Calculated properties

## CrF6GeIn (space group P3, No. 143), -1.5% strain applied along the [11-20] axis
rVV10 results
remark: without LO-TO splitting
top zone-centre optical mode: 534 cm^-1

## Al2As3Ga (space group P31m, No. 157), same cell size and shape as GaAl2P3
DD-r²SCANH results
theoretical bandgap: 2.25 eV

## CdHgPb2STe3 (space group Pm, No. 6)
r²SCAN-L results
theoretical bandgap: 0.83 eV

## NaSr2InI5Br (space group P1)
PBEsol+D3 results
remark: doubtful: it includes the strain energy of another functional's geometry
ΔEf: -1.66 eV/atom

## SnGe2SiSe8 (space group P-4)
HSE06 hybrid DFT results
theoretical bandgap: 2.68 eV

## Ag2Ta3 (space group Fmmm, No. 69)
r2SCAN meta-GGA results
electronic DOS in a window of about ±0.4 eV centered on the Fermi energy: 0.566 states/eV per atom
maximum phonon frequency at Γ (simulation cell): 185.4 cm^-1

## CaScZnGa (space group F-43m)
DFT (PBEsol) results
electronic DOS in a window of about ±0.2 eV centered on the Fermi energy: 0.531 states/eV per atom
mean carrier speed at the Fermi energy: 4.245 10⁵ m/s
Hill shear modulus: 37.89 GPa
modulus of elasticity (Hill average): 93.75 GPa
single-crystal elastic constant C11: 89.80 GPa
single-crystal elastic constant C12: 44.26 GPa

## Ba2CaNbO6 (space group C2/m, No. 12), -4.5% strain applied along the [100] axis
DFT (PBEsol) results
electronic DOS in a window of about ±0.2 eV centered on the Fermi energy: 0.964 states/eV per atom
elastic strain energy: 13.98 meV per atom
σ (uniaxial, tension positive): -6.764 GPa

## Sr2NF (space group Fd-3m)
PET-MAD-S 1.6 (machine-learned potential) results
volume: 19.0 Å^3/atom

## RhIrCu6 (space group P4/mmm)
DFT (PBEsol) results
electrical resistivity at 300 K: 11.2 μΩ-cm

## As2In5NP2 (space group R3m, No. 160), at a pressure of 4 GPa
GAM results
lowest zone-center optical phonon frequency (negative if imaginary): 34.42 cm^-1

## stishovite (O2Si) (space group P4_2/mnm, No. 136)
PET-OMAD-S+D3(BJ) (machine-learned potential) results
lattice thermal conductivity at 300 K, averaged over x, y and z: 93.20 W/(m·K)
κL (⊥ c, 300 K): 74.83 W/(m·K)
κL,c(300 K): 129.9 W/(m·K)
directionally averaged lattice thermal conductivity at 300 K without isotope scattering: 95.44 W/(m·K)
measured: thermal conductivity 80 W/(m K) (single crystal, 295 K, time-domain thermoreflectance)

## CuGe4SSe4 (space group R3m, No. 160)
MACE-MPA-0 (machine-learned potential) results
bulk modulus: 26 GPa

## MoVZr2 (space group R-3m, No. 166)
r2SCAN meta-GGA results
bulk modulus: 131 GPa

## BeSe4Zn3 (space group Pm, No. 6), under biaxial strain of +2.4% in the (010) plane
DFT (PBEsol) results
lowest zone-center optical phonon frequency (negative if imaginary): 56.60 cm^-1
mean electronic dielectric constant ε∞: 6.997
directionally averaged long-wavelength refractive index: 2.645

## Ag3W (space group Pmmm, No. 47)
SG4 results
ΔEf: 0.56 eV/atom

## BaWF6 (space group Fm-3m)
r2SCAN meta-GGA results
volume: 23.6 Å^3/atom

## Ti2N (space group P-3m1), on the lattice of Hf2N
MACE-MPA-0 (machine-learned potential) results
remark: without LO-TO splitting
top zone-centre optical mode: 396 cm^-1

## BrCl3Lu2S4Sc2 (space group Fmm2, No. 42)
SCAN+rVV10 results
remark: doubtful
hole effective mass (harmonic mean over directions): 0.668 mₑ

## alpha-TeO2 (space group P41212), -1.2% uniaxial strain along [100]
DFT (PBEsol) results
lowest zone-center optical phonon frequency (negative if imaginary): 62.53 cm^-1
mean electronic dielectric constant ε∞: 6.036
directionally averaged long-wavelength refractive index: 2.457
measured: unstrained TeO2 (P41212): refractive index 2.26 (at 633 nm); unstrained TeO2 (alpha, tetragonal paratellurite, P41212): electronic permittivity 5.38 (single crystal, along c, 300 K, FT-IR reflectance)

## O6V2Zn (space group C2, No. 5), ε_biax = +1.5% in the (100) plane, all other strains zero
DFT (PBEsol) results
elastic strain energy: 3.412 meV per atom
avg. in-plane stress (+ = tension): 2.699 GPa

## K2La2SSe3 (space group P3m1)
r2SCAN meta-GGA results
lowest zone-center optical phonon frequency (negative if imaginary): 32.03 cm^-1
mean electronic dielectric constant ε∞: 4.687
directionally averaged long-wavelength refractive index: 2.165
signed birefringence (nε − nω): -0.278

## HfSnPt2Se8 (space group P2/m)
N12-SX results
theoretical direct gap Eg,dir: 1.475 eV

## Mo4SSe6Te (space group Cm, No. 8)
r²SCAN+D3(BJ) results
theoretical bandgap: 0.84 eV